DFT results

Q: What does HLE17 give for W2MnPtNi2 [P4mm] (remark: not the ground state)?
A: The density of states N(E) averaged over approximately EF ± 0.2 eV is 0.596 states/eV per atom, the DOS spin polarization near EF is 0.33 % and the largest on-site spin moment is 3.986 μ_B.

Q: What does r2SCAN+D3(BJ) give for rhombohedral Sb3Te4 [R-3m, No. 166] (at 3 GPa)?
A: The density of states N(E) averaged over approximately EF ± 0.2 eV is 0.450 states/eV per atom.

Q: What does r2SCAN give for rhombohedral Ga3AlNSb3 [R3m, No. 160]?
A: The density of states N(E) averaged over approximately EF ± 0.2 eV is 0.129 states/eV per atom.

As measured, unstrained RbCo2Se2 (I4/mmm) has an ordered moment of 0.59 μB (single crystal, for Co, SQUID-VSM magnetisation).
Q: What does LDA give for RbCo2Se2 [I4/mmm] (on the lattice of CsCo2Se2)?
A: The density of states N(E) averaged over approximately EF ± 0.2 eV is 0.903 states/eV per atom, the DOS spin polarization near EF is 31.91 %, the largest on-site spin moment is 0.682 μ_B, the magnetocrystalline anisotropy energy (MAE, easy axis positive) is -0.200 meV/atom, the magneto-crystalline anisotropy energy (MAE) per volume (positive values favour an easy axis) is -1.598 MJ/m³ and the orbital moment m_orb of the most strongly magnetic element is 0.017 μ_B.

Task: estimate the PBEsol result for orthorhombic Ag2In3Bi [Fmm2, No. 42].
Answer: density of states N(E) averaged over approximately EF ± 0.2 eV 0.430 states/eV per atom

Q: What does WC give for hexagonal MoO3 [P6/mmm, No. 191]?
A: The density of states N(E) averaged over approximately EF ± 0.2 eV is 0.166 states/eV per atom and the Fermi velocity averaged over the Fermi surface is 6.314 10⁵ m/s.

Task: estimate the r2SCAN+rVV10 result for Cd4HgSeTe4 [I4mm].
Answer: density of states N(E) averaged over approximately EF ± 0.2 eV 0.361 states/eV per atom

Q: What does optB88-vdW give for orthorhombic Mg5Sc3 [Cmmm, No. 65]?
A: The density of states N(E) averaged over approximately EF ± 0.2 eV is 0.897 states/eV per atom.

Task: estimate the HSE06 result for tetragonal Mo8Cr [I4/mmm, No. 139].
Answer: density of states N(E) averaged over approximately EF ± 0.2 eV 0.440 states/eV per atom

Task: estimate the r2SCAN result for cubic Pb2CrWO6 [Fm-3m, No. 225] (+1.6% uniaxial strain along [110]).
Answer: density of states N(E) averaged over approximately EF ± 0.2 eV 0.219 states/eV per atom, DOS spin polarization near EF -99.90 %, largest on-site spin moment 2.584 μ_B, strain energy 1.744 meV/atom and σ (uniaxial, tension positive) 3.059 GPa

Task: estimate the BLYP result for PdCu [R-3m].
Answer: density of states N(E) averaged over approximately EF ± 0.2 eV 0.507 states/eV per atom and Fermi velocity averaged over the Fermi surface 5.778 10⁵ m/s

Task: estimate the LDA result for trigonal Sn3S2Se2Te2 [P3m1, No. 156].
Answer: density of states N(E) averaged over approximately EF ± 0.2 eV 0.267 states/eV per atom

Q: What does HSE06 give for Li6Cu2In [Immm] (on the lattice of Cu2Au6In)?
A: The density of states N(E) averaged over approximately EF ± 0.2 eV is 0.355 states/eV per atom.

Q: What does HSE06 give for trigonal V2Re7 [P-3m1, No. 164] (-0.8% biaxial strain in the (0001) plane)?
A: The density of states N(E) averaged over approximately EF ± 0.2 eV is 0.586 states/eV per atom, the strain energy is 3.767 meV/atom and the mean in-plane stress (negative in compression) is -4.867 GPa.

Q: What does r2SCAN give for monoclinic SmAg2Zn [C2/c, No. 15]?
A: The density of states N(E) averaged over approximately EF ± 0.2 eV is 1.047 states/eV per atom, the DOS spin polarization near EF is 59.40 % and the largest on-site spin moment is 5.646 μ_B.

Q: What does r2SCAN give for monoclinic Pd4PtSe [C2/m, No. 12]?
A: The density of states N(E) averaged over approximately EF ± 0.2 eV is 0.710 states/eV per atom.

Task: estimate the PBEsol result for tetragonal VBAsO [P4/nmm, No. 129].
Answer: density of states N(E) averaged over approximately EF ± 0.2 eV 0.449 states/eV per atom, DOS spin polarization near EF 66.66 % and largest on-site spin moment 2.186 μ_B

Task: estimate the PBEsol result for Mn5Ni [Amm2].
Answer: density of states N(E) averaged over approximately EF ± 0.2 eV 1.307 states/eV per atom

Q: What does LAK give for monoclinic Hf3Ta2N5 [C2/m, No. 12]?
A: The density of states N(E) averaged over approximately EF ± 0.2 eV is 0.272 states/eV per atom.

Task: estimate the SCAN+rVV10 result for cubic PuIn3 [Pm-3m, No. 221] (remark: not the ground state).
Answer: density of states N(E) averaged over approximately EF ± 0.2 eV 2.214 states/eV per atom, Fermi velocity averaged over the Fermi surface 1.491 10⁵ m/s, DOS spin polarization near EF 81.16 % and largest on-site spin moment 5.477 μ_B

Q: What does rVV10 give for hexagonal Ti4AlSiC2 [P-6m2, No. 187]?
A: The density of states N(E) averaged over approximately EF ± 0.2 eV is 0.408 states/eV per atom.

Task: estimate the SCAN result for rhombohedral Ga4N3P [R3m, No. 160] (at 8 GPa).
Answer: density of states N(E) averaged over approximately EF ± 0.2 eV 0.048 states/eV per atom

Task: estimate the r2SCAN+rVV10 result for orthorhombic CoCuAl2 [Cmme, No. 67].
Answer: density of states N(E) averaged over approximately EF ± 0.2 eV 0.104 states/eV per atom

Q: What does r2SCAN give for Pd7Al [I4/mmm]?
A: The density of states N(E) averaged over approximately EF ± 0.2 eV is 1.024 states/eV per atom.

Task: estimate the WC result for FeSi [P63/mmc] (started as NiAs type).
Answer: density of states N(E) averaged over approximately EF ± 0.2 eV 0.894 states/eV per atom, Fermi velocity averaged over the Fermi surface 3.212 10⁵ m/s and DOS spin polarization near EF 13.47 %

Task: estimate the PBEsol result for tetragonal NpSbS [P4/nmm, No. 129].
Answer: density of states N(E) averaged over approximately EF ± 0.2 eV 2.136 states/eV per atom, DOS spin polarization near EF 86.67 %, Voigt–Reuss–Hill shear modulus 55.80 GPa, Hill-averaged Young's modulus 137.0 GPa, elastic stiffness coefficient c11 156.5 GPa and elastic stiffness coefficient c12 92.13 GPa

Q: What does TM give for beta-SrSi2?
A: The density of states N(E) averaged over approximately EF ± 0.2 eV is 0.270 states/eV per atom.

Task: estimate the HSE06 result for cubic RuAu7 [Fm-3m, No. 225] (on the lattice of RuIr7).
Answer: density of states N(E) averaged over approximately EF ± 0.2 eV 0.494 states/eV per atom and largest on-site spin moment 0.001 μ_B

Task: estimate the MS0 result for hexagonal Hf3Zr3RhSb2 [P-62m, No. 189].
Answer: density of states N(E) averaged over approximately EF ± 0.2 eV 0.679 states/eV per atom

Q: What does r2SCAN give for cubic LiScPdNi [F-43m, No. 216]?
A: The density of states N(E) averaged over approximately EF ± 0.2 eV is 0.497 states/eV per atom and the Fermi velocity averaged over the Fermi surface is 4.970 10⁵ m/s.

Task: estimate the r2SCAN result for Y5ScGa2O2 [Amm2] (+1.5% shear strain between [010] and [100]).
Answer: density of states N(E) averaged over approximately EF ± 0.2 eV 0.689 states/eV per atom, strain energy 0.795 meV/atom and τ 0.831 GPa

Q: What does r2SCAN give for rhombohedral Pt2Cu3Ga2 [R3m, No. 160] (+1.5% uniaxial strain along [0001])?
A: The density of states N(E) averaged over approximately EF ± 0.2 eV is 0.382 states/eV per atom, the strain energy is 1.817 meV/atom and the σ (uniaxial, tension positive) is 2.950 GPa.